GFN1-xTB (tight binding) predicts that trigonal SnSi3C4 in P3m1, #156 has a polycrystalline shear modulus in the Voigt-Reuss-Hill approximation of 118.8 GPa, a Young's modulus (Voigt–Reuss–Hill average) of 297.1 GPa, a single-crystal elastic constant C11 of 394.9 GPa, a single-crystal elastic constant C12 of 128.7 GPa and a single-crystal elastic constant C13 of 80.73 GPa.
Stillinger-Weber (force field) gives monoclinic Hg4TeSeS2 in Cm, #8 a polycrystalline shear modulus in the Voigt-Reuss-Hill approximation of 18.99 GPa, a Young's modulus (Voigt–Reuss–Hill average) of 51.16 GPa, a νH of 0.347, a longitudinal acoustic velocity (polycrystalline average) of 3.180 km/s, a transverse sound velocity vt of the polycrystalline aggregate of 1.540 km/s and a Debye temperature derived from elastic moduli of 170.1 K.
PET-OMAD-S (machine-learned potential) predicts that monoclinic Ti5Pt3Si8 in Pm, #6 has a polycrystalline shear modulus in the Voigt-Reuss-Hill approximation of 46.32 GPa, a Young's modulus (Voigt–Reuss–Hill average) of 125.3 GPa, a νH of 0.353, a longitudinal acoustic velocity (polycrystalline average) of 5.183 km/s, a transverse sound velocity vt of the polycrystalline aggregate of 2.471 km/s and a Debye temperature derived from elastic moduli of 340.4 K.
GGA-PBE gives tetragonal CuNa2SbI6 in P4/m, #83 (remark: doubtful) a polycrystalline shear modulus in the Voigt-Reuss-Hill approximation of 6.47 GPa, a Young's modulus (Voigt–Reuss–Hill average) of 17.60 GPa, a single-crystal elastic constant C11 of 25.75 GPa, a single-crystal elastic constant C12 of 18.54 GPa, a single-crystal elastic constant C13 of 14.80 GPa and a single-crystal elastic constant C33 of 43.70 GPa.
PET-OMAD-S (machine-learned potential) gives rock-salt barium selenide in Fm-3m, #225 a polycrystalline shear modulus in the Voigt-Reuss-Hill approximation of 20.59 GPa, a Young's modulus (Voigt–Reuss–Hill average) of 52.54 GPa, a single-crystal elastic constant C11 of 89.51 GPa, a single-crystal elastic constant C12 of 13.88 GPa, a single-crystal elastic constant C44 of 13.37 GPa and a νH of 0.276.
MACE-MPA-0 (machine-learned potential) gives cubic SrTiO3 in Pm-3m (started as Pm-3m) a polycrystalline shear modulus in the Voigt-Reuss-Hill approximation of 108.3 GPa, a Young's modulus (Voigt–Reuss–Hill average) of 269.0 GPa, a single-crystal elastic constant C11 of 313.9 GPa, a single-crystal elastic constant C12 of 103.9 GPa, a single-crystal elastic constant C44 of 110.5 GPa and a νH of 0.242. Measurements on it find a shear modulus of 115 GPa, a Young's modulus of 285 GPa, a C11 of 316 GPa (cubic, single crystal, 298 K, adiabatic), a C12 of 103 GPa (cubic perovskite, 298 K), a C44 of 124 GPa (cubic perovskite, 298 K) and a Poisson's ratio of 0.226 (perovskite, cubic, 298 K, Hill average of single-crystal constants, ultrasonic pulse).
PET-OMat-S+D3(BJ) (machine-learned potential) gives orthorhombic In2Ga4AlP7 in Imm2, #44 a polycrystalline shear modulus in the Voigt-Reuss-Hill approximation of 42.19 GPa, a Young's modulus (Voigt–Reuss–Hill average) of 107.0 GPa, a νH of 0.269, an empirical-model Hv of 6.370 GPa, a longitudinal acoustic velocity (polycrystalline average) of 5.684 km/s and a transverse sound velocity vt of the polycrystalline aggregate of 3.197 km/s.
PET-OMat-S (machine-learned potential) gives monoclinic Ta2W2Mo3 in C2/m, #12 a polycrystalline shear modulus in the Voigt-Reuss-Hill approximation of 95.53 GPa, a Young's modulus (Voigt–Reuss–Hill average) of 253.9 GPa, a νH of 0.329, a longitudinal acoustic velocity (polycrystalline average) of 5.061 km/s, a transverse sound velocity vt of the polycrystalline aggregate of 2.556 km/s and a Debye temperature derived from elastic moduli of 335.1 K.
GGA-PBE gives Al2PAs in R3m (on the lattice of Ga2PAs) a polycrystalline shear modulus in the Voigt-Reuss-Hill approximation of 44.18 GPa, a Young's modulus (Voigt–Reuss–Hill average) of 109.8 GPa, a single-crystal elastic constant C11 of 137.7 GPa, a single-crystal elastic constant C12 of 41.98 GPa and a single-crystal elastic constant C13 of 33.44 GPa.
GGA-PBE gives RuP2 in Pnnm (on the lattice of RuAs2) a polycrystalline shear modulus in the Voigt-Reuss-Hill approximation of 98.21 GPa, a Young's modulus (Voigt–Reuss–Hill average) of 209.6 GPa, a νH of 0.067, a longitudinal acoustic velocity (polycrystalline average) of 6.345 km/s and a transverse sound velocity vt of the polycrystalline aggregate of 4.322 km/s.
PET-OMat-S (machine-learned potential) gives Ge3Sn3N8 in P-6 a polycrystalline shear modulus in the Voigt-Reuss-Hill approximation of 49.78 GPa, a Young's modulus (Voigt–Reuss–Hill average) of 126.7 GPa, a single-crystal elastic constant C11 of 150.4 GPa, a single-crystal elastic constant C12 of 67.83 GPa, a single-crystal elastic constant C13 of 36.66 GPa and a single-crystal elastic constant C33 of 266.9 GPa.
Stillinger-Weber (force field) predicts that CdZn3Se3Te in Pmm2 has a polycrystalline shear modulus in the Voigt-Reuss-Hill approximation of 30.68 GPa and a Young's modulus (Voigt–Reuss–Hill average) of 79.83 GPa.
PET-OMAD-S (machine-learned potential) predicts that orthorhombic InGaAsSb in Pmm2, #25 has a polycrystalline shear modulus in the Voigt-Reuss-Hill approximation of 24.70 GPa, a Young's modulus (Voigt–Reuss–Hill average) of 63.60 GPa, a νH of 0.287, an empirical-model Hv of 3.730 GPa, a longitudinal acoustic velocity (polycrystalline average) of 3.852 km/s and a transverse sound velocity vt of the polycrystalline aggregate of 2.104 km/s.
SevenNet-l3i5 (machine-learned potential) predicts that tetragonal Sr2ZrHfO6 in P4mm, #99 has a polycrystalline shear modulus in the Voigt-Reuss-Hill approximation of 65.92 GPa, a Young's modulus (Voigt–Reuss–Hill average) of 171.7 GPa, an energy relative to the Amm2 phase of -0.34 meV per atom, a νH of 0.302, a longitudinal acoustic velocity (polycrystalline average) of 6.139 km/s and a transverse sound velocity vt of the polycrystalline aggregate of 3.268 km/s.
SevenNet-0 (machine-learned potential) predicts that Ni4Hg3Si3 in Pm (remark: doubtful: it relaxed to a cell whose proportions differ from the given one's by over 8%) has a polycrystalline shear modulus in the Voigt-Reuss-Hill approximation of 18.93 GPa and a Young's modulus (Voigt–Reuss–Hill average) of 52.22 GPa.
SevenNet-0 (machine-learned potential) gives trigonal TiNbWN3 in P3m1, #156 a polycrystalline shear modulus in the Voigt-Reuss-Hill approximation of 62.53 GPa, a Young's modulus (Voigt–Reuss–Hill average) of 175.3 GPa, a single-crystal elastic constant C11 of 419.0 GPa, a single-crystal elastic constant C12 of 270.2 GPa, a single-crystal elastic constant C13 of 240.7 GPa and a single-crystal elastic constant C33 of 357.9 GPa.